formula	symmetry	system	theory	remark	result	observed
NaCl-type sodium iodide	-	-	MS2	-	longitudinal elastic wave velocity 2.81 km/s; transverse elastic wave velocity 1.62 km/s; T_D 166 K	longitudinal speed of sound = 2.731 km/s (NaCl structure, polycrystal, derived from elastic constants and density, VRH average), transverse speed of sound = 1.518 km/s (NaCl structure, polycrystal, derived from elastic constants and density, VRH average), Debye temperature = 164 K (calorimetric, near 0 K, from T^3 law)
caesium silver bismuth bromide double perovskite	-	-	AM05	-	heat of formation -1.1 eV per atom	-
hexagonal Pd2Ge	P-62m	-	optB86b-vdW	-	unit-cell edge length a 6.761 Å; length of lattice vector c 3.420 Å	a = 6.673, c = 3.386 Å (Fe2P type)
rock salt potassium iodide	-	-	PBE+D3	-	heat of formation -1.5 eV per atom	formation enthalpy = -78.3 kcal/mol (NaCl type, 298 K)
tetragonal EuWO4 (europium(II) tungstate)	I41/a	-	PBE0	-	theoretical direct gap E_g^dir 2.96 eV	-
gamma′-Ni3Al	Pm-3m	-	r2SCAN	-	G (polycrystalline average) 101 GPa; Young's modulus of a randomly oriented polycrystal 260 GPa; isotropic transverse contraction ratio 0.286; stiffness matrix element C11 273 GPa; stiffness matrix element C12 167 GPa; stiffness matrix element C13 167 GPa	shear modulus = 77.8 GPa (L1_2), Young's modulus = 203.1 GPa (L1_2), Poisson's ratio = 0.3 (L1_2), C11 = 223 GPa (single crystal, 300 K), C12 = 149 GPa
rhombohedral B6P (boron subphosphide)	R-3m	on the r2SCAN structure	LC-ωPBE	-	theoretical bandgap energy 7.8 eV	band gap = 3.3 eV (300 K, indirect)
Heusler Co2FeGe	Fm-3m	-	OFR2	-	unit-cell edge length a 5.672 Å	a = 5.738 Å (298 K)
monoclinic KZn4(BO3)3	P2/c	-	SCAN	-	theoretical direct gap E_g^dir 3.38 eV	-
monoclinic Rb3Nb2AsSe11	Cc	-	r²SCAN+D3	-	heat of formation -0.9 eV per atom	-
scheelite calcium wolframate	-	-	HSE06	-	unit-cell edge length a 5.261 Å; length of lattice vector c 11.410 Å	a = 5.243, c = 11.374 Å (scheelite)
β-dipotassium sulfate	-	-	MS2	-	mean atomic volume 15 A^3/atom	volume = 15.52 Å³/atom (296 K, diffraction)
γ-CuI	F-43m	-	rVV10	-	Γ-point TO mode frequency 124 1/cm	zone-centre TO phonon = 124 cm⁻¹ (zincblende)
C15 CsBi2	-	-	AM05	-	heat of formation -0.3 eV per atom	-
pyrochlore Cd2Re2O7	-	-	r²SCANh	-	net spin moment 0.4 μ_B/atom	-
orthorhombic Sr2(VO)3(SeO3)5	Pnma	-	RPBE	it relaxed far from the starting structure	unit-cell edge length a 17.960 Å; lattice parameter b 11.017 Å; length of lattice vector c 9.398 Å	a = 16.921, b = 10.644, c = 9.059 Å (293 K, diffraction, on the paper's own axes)